First-principles data

PET-OMat-S+D3(BJ) (machine-learned potential) run on YAgSe₂ in P2₁2₁2₁, #19 finished: cell volume per atom = 23.8 A^3/atom
GGA-PBE run on AlAg in R3̄m, #166 finished: near-Fermi-level density of states (DOS, window half-width ≈ 0.2 eV) = 0.322 states/eV per atom, mean magnitude of the group velocity on the Fermi surface = 10.06 10⁵ m/s
GGA-PBE run on ordered CsI₀.₇₅Br₀.₂₅ in Im3̄m, #229 finished: lattice parameter along the a axis = 9.222 Å, D_calc = 4.202 g/cm^3, mean nearest-neighbor separation = 3.993 Å, shortest Br–X distance (X in the first shell) = 3.993 Å, longest Br bond length in the first coordination shell = 3.993 Å
PBEsol0 run on C in Fd-3m, +5.4% shear strain between [110] and [001] finished: theoretical E_g (direct) = 6.747 eV; vs lab value: unstrained C (diamond, Fd-3m): smallest direct gap 7.3 eV (Γ25'v to Γ15c)
GGA-PBEsol run on TiSO₅ in Pnma, #62, at 6 GPa finished: lattice parameter along the a axis = 10.95 Å, b-axis lattice constant = 5.154 Å, lattice parameter c = 6.428 Å, D_calc = 2.927 g/cm^3, mean nearest-neighbor separation = 1.550 Å, shortest Ti–X distance (X in the first shell) = 1.762 Å; vs lab value: TiSO5 (orthorhombic, Pmn21) at ambient pressure: density 2.96 g/cm³; TiSO5 (Pnma): a = 10.953, b = 5.152, c = 6.426 Å (298 K, diffraction, on the paper's own axes)
MACE-MPA-0 (machine-learned potential) run on B2NP in P3m1, -1% uniaxial strain along [1-100] finished: frequency of the lowest Γ-point optical mode (negative values denote imaginary frequencies) = 269.7 1/cm
GGA-PBEsol run on Mo₃CrCN₃ in Pm, #6, at 6 GPa finished: cell volume per atom = 9.3 A^3/atom
GGA-PBEsol run on Sr₂RuO₂S₂ in I4/mmm, #139 (remark: doubtful) finished: largest atomic spin magnetic moment = 0.896 μB
r²SCAN run on cubic Cs3Sb in Fm-3m, -3% uniaxial strain along [110], other dimensions held (remark: doubtful) finished: hole conductivity effective mass (directional harmonic mean) = 0.764 mₑ
PET-OMAD-S (machine-learned potential) run on rocksalt gallium nitride finished: cell volume per atom = 9.4 A^3/atom; vs lab value: GaN (P63mc): volume 11.52 Å³/atom (diffraction)
PET-OMat-S (machine-learned potential) run on alpha-molybdenum disilicide in I4/mmm, #139 finished: cell volume per atom = 13.6 A^3/atom; vs lab value: volume 13.42 Å³/atom (diffraction)
GGA-PBEsol run on Bi₂TaNbO₈ in Pm, #6, +3% uniaxial strain along [100] finished: theoretical E_g (direct) = 2.593 eV